{"formula": "TaMoVCrC2", "sg": "P4mm", "xc": "DFT (PBEsol)", "elastic constant C33 [GPa]": 516.0, "elastic constant C44 [GPa]": 141.8, "Poisson's ratio (Hill average)": 0.256, "longitudinal speed of sound in a polycrystal [km/s]": 7.151, "transverse speed of sound in a polycrystal [km/s]": 4.097, "elastic Debye temperature [K]": 604.9}
{"formula": "CsLiTe", "sg": "P-6m2", "xc": "DFT-LDA", "remark": "doubtful", "hole mass (harmonic mean over directions) [m_e]": 0.868}
{"formula": "ordered Ni3Sb0.5As0.5", "sg": "Cmmm, #65", "xc": "DFT (PBEsol)", "volume [Å³ per atom]": 11.8}
{"formula": "ordered Mg0.875Cd0.125O", "sg": "Cmmm, #65", "case": "using the Mg7ZnO8 cell parameters", "xc": "DFT (r2SCAN)", "theoretical band gap [eV]": 3.67}
{"formula": "HfTi2SiC4", "sg": "P3m1", "case": "+1.6% biaxial strain in the (0001) plane", "xc": "DFT (r2SCAN)", "remark": "doubtful", "static dielectric constant": 22.9}
{"formula": "Al2In3P3As2", "sg": "R3m, #160", "xc": "PET-OMat-S+D3(BJ) (machine-learned potential)", "elastic constant C44 [GPa]": 29.20, "Poisson's ratio (Hill average)": 0.288, "Vickers hardness (empirical estimate) [GPa]": 5.045, "longitudinal speed of sound in a polycrystal [km/s]": 5.068, "transverse speed of sound in a polycrystal [km/s]": 2.767, "elastic Debye temperature [K]": 316.8}
{"formula": "Hg4CdSeTe4", "sg": "R3m, #160", "xc": "hybrid DFT (HSE06)", "theoretical band gap [eV]": 0.00}
{"formula": "HfNbTa2Ge2", "sg": "Cmcm", "case": "at 10 GPa", "xc": "hybrid DFT (HSE06)", "density of states within about 0.4 eV of the Fermi level [states/eV per atom]": 0.303}
{"formula": "Ag4NiCo", "sg": "P4/mmm, #123", "xc": "r2SCAN+rVV10", "volume [Å³ per atom]": 14.9}
{"formula": "WTaSi2C4", "sg": "P3m1, #156", "xc": "DFT (r2SCAN)", "remark": "without LO-TO splitting", "highest zone-center phonon [cm⁻¹]": 827}
{"formula": "Ga3B2As4Sb", "sg": "Imm2, #44", "xc": "SCAN", "density of states within about 0.2 eV of the Fermi level [states/eV per atom]": 0.036}
{"formula": "Al3PAsSb", "sg": "P3m1, #156", "xc": "MS2", "theoretical smallest direct gap [eV]": 1.287}
{"formula": "AlRhBr6", "sg": "C2, #5", "xc": "N12", "remark": "doubtful: it includes the strain energy of another functional's geometry", "formation energy [eV per atom]": -0.74}
{"formula": "GaFe3", "sg": "Immm, #71", "case": "uniaxial strain ∥ [010]: -1%", "xc": "PET-OMat-S (machine-learned potential)", "remark": "doubtful: it relaxed to a cell whose proportions differ from the given one's by over 8%; without LO-TO splitting", "highest zone-center phonon [cm⁻¹]": 271}
{"formula": "ZnBaGe", "sg": "P63/mmc, #194", "xc": "hybrid DFT (HSE06)", "remark": "without LO-TO splitting", "highest zone-center phonon [cm⁻¹]": 192}
{"formula": "AgCaSeBr", "sg": "R-3m, #166", "xc": "r2SCAN+D3(BJ)", "hole mass (harmonic mean over directions) [m_e]": 0.790}
{"formula": "ordered AlP0.25As0.75", "sg": "Amm2, #38", "case": "P = 4 GPa", "xc": "DFT (PBEsol)", "theoretical smallest direct gap [eV]": 1.197}
{"formula": "Mo2Nb3HfN6", "sg": "P3m1, #156", "xc": "DFT-LDA", "theoretical band gap [eV]": 0.00}
{"formula": "zircon-type scandium vanadate", "case": "P = 6 GPa", "xc": "MACE-MPA-0 (machine-learned potential)", "lowest optical phonon at the zone centre (negative if imaginary) [cm⁻¹]": 97.56}
{"formula": "ordered HgS0.75Te0.25", "sg": "Pmn21, #31", "xc": "DFT (r2SCAN)", "volume [Å³ per atom]": 28.2}
{"formula": "SnMnLi2Se4", "sg": "I-4, #82", "case": "+3% biaxial strain parallel to (001)", "xc": "hybrid DFT (HSE06)", "magnetic moment [μB per atom]": 0.00}
{"formula": "AsTe2", "sg": "C2/m", "case": "+3% shear strain between [001] and [010]", "xc": "PBEsol+D3(BJ)", "remark": "without LO-TO splitting", "highest zone-center phonon [cm⁻¹]": 195}
{"formula": "L12 ZrAl3", "sg": "Pm-3m", "case": "at 12 GPa", "xc": "DFT (PBEsol)", "volume [Å³ per atom]": 15.4, "observed": "ZrAl3 (I4/mmm) at ambient pressure: volume 17.26 Å³/atom (diffraction)"}
{"formula": "AgCuN2C2O2", "sg": "C2/m, #12", "xc": "HSE06+D3", "theoretical band gap [eV]": 3.21}